{"formula": "Cd2In5Li9Rh4", "sg": "R3m", "xc": "r2SCAN+rVV10", "formation energy [eV per atom]": -0.33}
{"formula": "BeCr3O6", "sg": "P2_1", "xc": "r2SCAN+U", "volumetric mass density [g/cm3]": 4.71, "energy above the convex hull of competing phases [meV atom⁻¹]": 7, "N(E_F) [per eV per atom]": 0.32}
{"formula": "rhombohedral silver bismuth diselenide", "xc": "HSEsol", "magnetic moment [Bohr magnetons per atom]": 0.00}
{"formula": "MoPO4", "sg": "Cmcm", "xc": "r2SCAN+U", "K_0 [GPa]": 117}
{"formula": "TiCu4Be", "sg": "P63mc", "xc": "DFT (r2SCAN)", "shear modulus of elasticity [GPa]": 82, "Young's modulus E [GPa]": 210}
{"formula": "lutetium tellurate", "sg": "P-31c", "xc": "DFT (PBE)", "theoretical bandgap energy [eV]": 2.74}
{"formula": "K2UTcO6", "sg": "R-3m", "xc": "DFT (r2SCAN)", "highest magnetic moment on any atom [Bohr magnetons]": 1.50, "J_s [T]": 0.00, "energy of the lowest non-ferromagnetic order relative to the ferromagnetic state [meV per magnetic atom]": -26}
{"formula": "Al2MgSc", "sg": "Fm-3m", "xc": "DFT (r2SCAN)", "volumetric mass density [g/cm3]": 2.72, "energy above the convex hull of competing phases [meV atom⁻¹]": 212, "atomisation energy per atom [eV per atom]": 3.42, "N(E_F) [per eV per atom]": 0.50}
{"formula": "AsMnNaO4", "sg": "Imma", "case": "element: Na", "xc": "r2SCAN+U", "energy relative to competing phases after complete removal of sodium [meV atom⁻¹]": 68}
{"formula": "GaMn3Pt4", "sg": "P4/mmm", "xc": "DFT (PBE)", "highest magnetic moment on any atom [Bohr magnetons]": 3.70, "J_s [T]": 0.00, "magnitude of the spin polarization at the Fermi level [%]": 0.0, "energy of the lowest non-ferromagnetic order relative to the ferromagnetic state [meV per magnetic atom]": -281}
{"formula": "plumbous hydroxide", "sg": "Pna2_1", "case": "gap: HSE06, wavelength: 589, thickness: 500", "xc": "r2SCAN+rVV10 with independent particles and HSE06's gap", "electronic contribution to the relative permittivity at the independent-particle level": 3.91}
{"formula": "rutile niobium(IV) oxide", "sg": "P4_2/mnm", "expt.": "NbO2 (I41/a): volume 11.59 Å³/atom (diffraction)", "xc": "DFT (r2SCAN)", "average volume per atom [A^3/atom]": 11.8}